At the PBE level, wurtzite InSb [No. 186] (input geometry: Cmc2_1, No. 36) shows an E_form of -0.12 eV atom⁻¹. Experimentally, InSb (cubic, F-43m) has a formation enthalpy of -30.5 kJ/mol (298 K).
At the GFN1-xTB (tight binding) level, 2H-SiC [No. 186] (-0.8% equibiaxial strain in (0001)) shows an average volume per atom of 11.2 Å3/atom. Experimentally, unstrained SiC (P63mc) has a volume of 10.34 Å³/atom (diffraction).
At the PBEsol level, trigonal GaAlN2 [No. 156] (-1% equibiaxial strain in (11-20)) shows a harmonic average of the effective mass of holes over crystal directions of 0.701 m_0, a Hill-averaged shear modulus GH of 112.0 GPa, an aggregate Young's modulus Y (VRH) of 284.5 GPa, an E_strain of 2.864 meV/atom and a mean in-plane stress (negative in compression) of -3.964 GPa.
At the PBEsol level, tetragonal GaAl3P2As2 [No. 115] (remark: without LO-TO splitting) shows a highest optical phonon frequency at Γ of 431 1/cm.
At the PBEsol level, AlCu [R-3m] (on the lattice of PtCu) shows an average DOS within approximately ±0.2 eV of the Fermi level of 0.328 states/eV per atom, an average electron speed at the Fermi level of 8.570 10⁵ m/s, a ħω_p (directional average) of 7.785 eV, a ħω_p,ab of 8.018 eV, a c-axis unscreened plasma energy of 7.297 eV and a bulk resistivity × MFP, directional mean of 8.155 10⁻¹⁶ Ω m².
At the EAM (force field) level, face-centered cubic Au (at a pressure of 2 GPa) shows an average volume per atom of 16.8 Å3/atom. Experimentally, Au (Fm-3m) at ambient pressure has a volume of 16.88 Å³/atom (293 K, diffraction).
According to PBEsol, rhombohedral InAlN2 [No. 166] (shear strain of +2.25% between the [1-100] and [0001] directions) has a polycrystalline longitudinal sound velocity of 7.622 km/s, a vt (polycrystal) of 4.454 km/s and an elastic Debye temperature θD of 673.7 K.
According to HSE06, B2NAs [P-4m2] (+2% biaxial strain in the (100) plane) has a calculated bandgap of 0.68 eV.